Sn2GeSe6, neutral vacant Sn site (Va_Sn) in a sheet, simulation box of 27 atoms by DFT-PBE (remark: doubtful) → electron affinity 4.94 eV
HfZrCO [R3m, #160] by MACE-MPA-0 (machine-learned potential) → lowest optical phonon at the zone centre (negative if imaginary) 113.3 cm⁻¹
TiBr4 [C2/c], S substituting for Br (1-fold site), 12.5% S by DFT (LDA) → net spin moment of the cell 0.923 μB, largest spin moment on one atom 0.213 μB
Hf2TiC3 [P-3m1, #164], (10-10) slab, 11.2 Å thin film by DFT-r2SCAN → work function 3.58 eV
CoAl, (110) thin film, thickness ≈ 10 Å by DFT-PBE → work function 4.86 eV
WC-type TaN, O atom occupying a N lattice site (O_N), 1 out of 18 by DFT-PBEsol → lattice constant a 2.923 Å, lattice constant c 2.874 Å, mean distance from the doped site to its 6 nearest neighbours 2.240 Å, change in volume per atom 0.097 %
hexagonal Gd2O3 by DFT-r2SCAN → largest spin moment on one atom 6.750 μB
Ba4Bi3 [I-43d, #220], Sb atom occupying a Bi lattice site (Sb_Bi), 1 out of 12 by DFT-PBEsol → substitution energy -0.20 eV
Ga3PAs2 [Imm2, #44], (010) slab, 11.8 Å thin film by DFT-PBEsol → ionization potential 5.00 eV
Fe3CoPd4Ni4 [Pmm2, #25], Mn atom occupying a Fe lattice site (Mn_Fe) (next to 4 Co, 4 Ni and 4 Pd), 16.7% Mn substitution by DFT-r2SCAN → density of states within about 0.4 eV of the Fermi level 0.579 states/eV per atom, spin polarisation near the Fermi level -55.45 %, net spin moment of the cell 32.18 μB, largest spin moment on one atom 3.731 μB
Ge3Si11 [R3m], neutral Si vacancy (site 9 of 11), 42-atom cell, Si-rich by SCAN (remark: doubtful: it includes the strain energy of another functional's geometry) → formation energy 3.20 eV
rock-salt RbF by DFT-r2SCAN → volume 22.4 Å³ per atom [experimental value: volume 22.43 Å³/atom (diffraction)]
Li2PdAl [F-43m, #216], (110) slab, 10.8 Å thin film by DFT-r2SCAN (remark: doubtful) → density of states within about 0.2 eV of the Fermi level 0.364 states/eV per atom
Al3GaN4 [Pm] by DFT-PBEsol → volume 10.7 Å³ per atom
stumpflite (PtSb), (10-10) slab, 14.6 Å thin film by WC → density of states within about 0.2 eV of the Fermi level 0.560 states/eV per atom
4H-SiC, neutral C self-interstitial (C_i), simulation box of 32 atoms by DFT-PBE → largest shift of a host atom 0.918 Å
ScAlO3 perovskite [Pnma, #62], Ga atom occupying a Sc lattice site (Ga_Sc), 1 out of 8 by DFT-PBEsol → lattice constant a 5.194 Å, lattice constant b 7.212 Å, lattice constant c 4.932 Å, mean distance from the doped site to its 8 nearest neighbours 2.291 Å, change in volume per atom -0.424 %
BaZrO3 [Cmmm, #65], neutral vacant O site (Va_O) (site 1 of 2), biaxially strained by +1.2% in the (110) plane, supercell of 30 atoms, pure-element chemical potentials by DFT-PBE → formation energy 6.48 eV
GaS [R-3m, #166], Zn atom occupying a Ga lattice site (Zn_Ga), 1 out of 14 by DFT (LDA) (remark: doubtful: it includes the strain energy of another functional's geometry) → substitution energy 0.70 eV
Pb2TiRuO6 [I4/m, #87], F atom occupying an O lattice site (F_O) (site 1 of 2), 8.33% F substitution by PBEsol+U → density of states within about 0.4 eV of the Fermi level 0.345 states/eV per atom, spin polarisation near the Fermi level -47.57 %, net spin moment of the cell 2.977 μB, largest spin moment on one atom 0.865 μB
Ni3Cu3Sb2 [P-4m2], Ge substituting for Sb (next to 8 Cu and 4 Ni), 1 in 8 by DFT-r2SCAN → density of states within about 0.4 eV of the Fermi level 0.482 states/eV per atom
Sc2GaN3 [Immm, #71], (010) slab, 4.5 Å thin film by WC (remark: doubtful: it includes the strain energy of another functional's geometry) → surface energy 0.99 J/m²
HfZrN2 [P2/m] by DFT-r2SCAN → density of states within about 0.4 eV of the Fermi level 0.291 states/eV per atom
SnGeC2 [P21/m] by DFT-PBE → mean distance from Ge to its 3 nearest neighbours 2.047 Å, mean distance from Sn to its 3 nearest neighbours 2.210 Å